When 4H-silicon carbide (pressurized to 6 GPa) is calculated with HSE06@PBE, the calculated minimum direct energy gap is 4.457 eV. Experimentally, SiC (cubic, F-43m) at ambient pressure has a smallest direct gap of 6.0 eV (300 K). When CsLiNiF6 in F-43m is calculated with HSE, the calculated minimum direct energy gap is 4.206 eV. We ran GGA-PBE on Ba2 La1 O6 Ta1 in C2/m ((001) in-plane biaxial strain of +2%) and found that its calculated minimum direct energy gap is 3.750 eV. When Si2GeO6 in C222 is calculated with DFT-LDA, the calculated minimum direct energy gap is 4.539 eV. When a sheet of Se4 Sn1 Zr1 (in-plane ε_xx = ε_yy = +3%) is calculated with HSE, the calculated minimum direct energy gap is 0.794 eV. We ran PBEsol0 on O8 Re1 Y3 in Cmcm and found that its calculated minimum direct energy gap is 3.533 eV. When cubic lead hafnate is calculated with PBE0, the calculated minimum direct energy gap is 4.209 eV. As measured, PbHfO3 (perovskite, Pbam) has a band gap of 3.4 eV (optical measurement). We ran GGA-PBEsol on B2 N1 P1 in R3m (remark: doubtful: the gap is so narrow that the bands may be crossed or inverted) and found that its calculated minimum direct energy gap is 1.324 eV. When ordered Mg₀.₂₅Zn₀.₇₅O in Cm ((100) in-plane biaxial strain of -1.2%) is calculated with r²SCAN, the calculated minimum direct energy gap is 1.810 eV. As measured, Mg0.25Zn0.75O (alloy, wurtzite, P63mc) has a band gap of 3.8 eV (film, 300 K, optical absorption). We ran DFT-LDA on Na2 O2 Pt1 in Immm ((001) in-plane biaxial strain of -2.4%) and found that its calculated minimum direct energy gap is 1.907 eV. When ordered Ge₀.₇₅Si₀.₂₅ in P-6m2 is calculated with rev-vdW-DF2 (remark: doubtful: the gap is so narrow that the bands may be crossed or inverted), the calculated minimum direct energy gap is 0.102 eV. When a sheet of Hf1 S5 Se1 Sn2 (in-plane ε_xx = ε_yy = -2.4%) is calculated with GGA-PBEsol, the calculated minimum direct energy gap is 1.010 eV. We ran r²SCAN+D3(BJ) on cinnabar-type mercuric selenide ((10-10) in-plane biaxial strain of +1.5%) and found that its calculated minimum direct energy gap is 1.129 eV. Experiment gives unstrained HgSe (F-43m) a band gap of 0.0 eV (zero-gap material). We ran GW (G0W0 from PBE) on ordered Sc₀.₅In₀.₅N in P3m1 (under biaxial strain of +1.5% in the (0001) plane, other dimensions fixed) and found that its calculated minimum direct energy gap is 1.993 eV. When pyrite-type stannic oxide in Pa-3 is calculated with HSE, the calculated minimum direct energy gap is 2.065 eV. As measured, SnO2 (P42/mnm) has a band gap of 3.6 eV (0 K). We ran PBE+D3(BJ) on Ca2 F6 Mg2 O1 in Pmmn ((001) in-plane biaxial strain of -1%) and found that its calculated minimum direct energy gap is 4.824 eV. We ran GGA-PBEsol on ordered Sc₀.₄In₀.₄Al₀.₂N in R3m ((0001) in-plane biaxial strain of -1.2%) and found that its calculated minimum direct energy gap is 1.458 eV. When cubic boron phosphide (-1.5% [111] uniaxial strain, lateral dimensions fixed) is calculated with HSEsol, the calculated minimum direct energy gap is 4.180 eV. As measured, BP (F-43m) has a smallest direct gap of 4.25 eV (film, photo- and electroreflectance). When Lu1 O7 Si2 Y1 in C2 is calculated with HSEsol, the calculated minimum direct energy gap is 6.463 eV. When rock-salt strontium telluride is calculated with GW (G0W0 from LDA), the calculated minimum direct energy gap is 3.707 eV. Experimentally, it has a smallest direct gap of 3.6 eV (optical spectroscopy). When KYTi2O6 in Amm2 is calculated with HSEsol, the calculated minimum direct energy gap is 4.195 eV. We ran PBE+D3 on Cd1 S5 Se1 Zn5 in P3m1 (under biaxial strain of +2% in the (11-20) plane, other dimensions fixed) and found that its calculated minimum direct energy gap is 1.246 eV. We ran HSE06@PBE on Ge1 Hf1 O8 Si2 in I-4m2 and found that its calculated minimum direct energy gap is 3.267 eV. We ran HSE on a sheet of GST124 and found that its calculated minimum direct energy gap is 1.090 eV.